[DFT (LDA)] trigonal ordered In₀.₇₅Ga₀.₂₅P₀.₅Sb₀.₅ (space group P3m1) (remark: doubtful: it includes the strain energy of another functional's geometry): ΔHf = -0.1 eV per atom
[DFT-HSE06] tetragonal PtCu (space group I4₁/amd) (remark: doubtful: it includes the strain energy of another functional's geometry): ΔHf = -0.1 eV per atom
[DFT-r2SCAN] monoclinic Bi₂In₂Sb₂Te₉ (space group Cm), nanosheet, 1 layer (remark: doubtful: it includes the strain energy of another functional's geometry): ΔHf = -0.2 eV per atom
[DFT-r2SCAN] monoclinic ordered Hg₀.₁₂₅Zn₀.₈₇₅S₀.₈₇₅Te₀.₁₂₅ (space group Pm): ΔHf = -0.8 eV per atom
[PET-OMat-S (machine-learned potential)] Sc4Y4As4BiSb3 (space group R3m): ΔHf = -1.2 eV per atom
[DFT-PBEsol] Hf3Ti2C2N3 (space group Imm2): ΔHf = -1.5 eV per atom
[PET-OMAD-S (machine-learned potential)] monoclinic Hf₂Mo₃Si₄ (space group P2₁/c): ΔHf = -0.7 eV per atom
[DFT-HSE06] rhombohedral BaIrRh₂In₄ (space group R3̄m) (remark: doubtful: it includes the strain energy of another functional's geometry): ΔHf = -0.5 eV per atom
[DFT-HSE06] orthorhombic V₂TiMoO₈ (space group Immm) (remark: doubtful: it includes the strain energy of another functional's geometry): ΔHf = -2.5 eV per atom
[SevenNet-l3i5+D3(BJ) (machine-learned potential)] SiSbTe3 (space group R-3): ΔHf = -0.1 eV per atom
[DFT-r2SCAN] trigonal Ni₂In₃ (space group P3̄m1): ΔHf = -0.2 eV per atom; vs experiment: formation enthalpy -104 kJ/mol (at 298 K)
[DFT-r2SCAN] orthorhombic TiSi (space group Cmmm) (remark: doubtful: a label or description may not fit the structure that was computed): ΔHf = -0.5 eV per atom; vs experiment: TiSi (Pnma): formation enthalpy -39.2 kcal/mol, or -0.85 eV/atom (298 K)
[SevenNet-0 (machine-learned potential)] orthorhombic ordered KNi₂Te₀.₅Se₁.₅ (space group Amm2) (remark: doubtful: it relaxed to a cell whose proportions differ from the given one's by over 8%): ΔHf = -0.5 eV per atom
[AM05] monoclinic ordered Cs₂Zn₀.₅Cd₀.₅SbH (space group Pm): ΔHf = -0.4 eV per atom
[SevenNet-0 (machine-learned potential)] monoclinic Ba₃In₂P₄ (space group C2/m): ΔHf = -0.8 eV per atom
[DFT-r2SCAN] cubic Pd₃PtSn₈ (space group Pm3̄m): ΔHf = -0.4 eV per atom
[rev-vdW-DF2] trigonal ordered GaTe₀.₅Se₀.₅ (space group P3m1): ΔHf = -0.4 eV per atom
[r2SCAN+D3(BJ)] monoclinic ordered Cs₂S₀.₅Te₀.₂₅Se₀.₂₅ (space group C2/m) (remark: doubtful: it includes the strain energy of another functional's geometry): ΔHf = -1.3 eV per atom
[PET-OMat-S+D3(BJ) (machine-learned potential)] monoclinic Bi₂Sb₄S₃Te₆ (space group Cm), nanosheet, 1 layer: ΔHf = -0.1 eV per atom
[SevenNet-l3i5 (machine-learned potential)] orthorhombic Fe₄PdNi₅ (space group Pmmm): ΔHf = -0.1 eV per atom
[r2SCAN+D3(BJ)] cubic MgAuSb (space group F4̄3m): ΔHf = -0.5 eV per atom
[LAK] rhombohedral Al₂NP (space group R3m) (remark: doubtful: it includes the strain energy of another functional's geometry): ΔHf = -0.8 eV per atom
[DFT-r2SCAN] rhombohedral PdAu₂Sn₃ (space group R3̄c): ΔHf = -0.3 eV per atom
[TM] LaBi3 (space group I4/mmm) (remark: doubtful: it includes the strain energy of another functional's geometry): ΔHf = -0.6 eV per atom